Computed values

In experiments on C2HgN2S2 (C2/m), the volume is 20.12 Å³/atom (diffraction). Within r2SCAN+D3(BJ), monoclinic C2HgN2S2 (space group C2/m) is found to have an atomic volume of 19.4 Å³/atom.
Within PET-OMat-S (machine-learned potential), ThSi2-type YSi2 (space group I41/amd) (+3% biaxial strain in the (110) plane) (remark: without LO-TO splitting) is found to have an ω_max(Γ) of 364 1/cm.
monoclinic ordered Ta0.5Nb0.5PtS3Se (space group Cm) was studied in r2SCAN+D3(BJ) (remark: without LO-TO splitting), where its ω_max(Γ) equals 415 1/cm.
Within DFT (PBEsol), orthorhombic TaAgInSn (space group Pmmm) is found to have an atomic volume of 19.3 Å³/atom.
hexagonal TiNbGe (space group P-62m) was studied in optB88-vdW, where its E_form equals -0.53 eV/atom.
tetragonal silicon tetrabromide (space group I-42m) (at 4 GPa) was studied in HSE06+D3, where its calculated Eg^dir equals 5.306 eV.
tetragonal Mg2LaInSi (space group I4mm) was studied in DFT (PBEsol), where its electrical resistivity at 300 K equals 45.7 micro-ohm cm.
triclinic ordered AgAl0.5Ga0.5S1.5Te0.5 (space group P1) was studied in r2SCAN+D4, where its me* equals 0.19 m₀.
Sn3GeS8 (space group P1) was studied in DFT (PBEsol), where its ε(0) equals 12.5.
Within r2SCAN meta-GGA, tetragonal MgCd2Sn2Te5 (space group I-4m2) is found to have a theoretical density of 4.824 g/cm3, a ⟨dNN⟩ of 2.909 Å, a unit-cell edge length a of 4.657 Å, a c-axis lattice parameter of 35.69 Å and a mean distance d_avg of the 4 nearest atoms from the Sn site of 3.092 Å.
In the lab, NaBO2 (R-3c) shows a volume of 11.08 Å³/atom (diffraction). Within DFT-LDA, orthorhombic sodium metaborate (space group Cmc21) (remark: doubtful: it relaxed to a cell whose proportions differ from the given one's by over 8%) is found to have an atomic volume of 11.9 Å³/atom.
Within SevenNet-l3i5 (machine-learned potential), tetragonal CsRbHfCl4Br2 (space group I-4m2) is found to have an E_form of -1.95 eV/atom.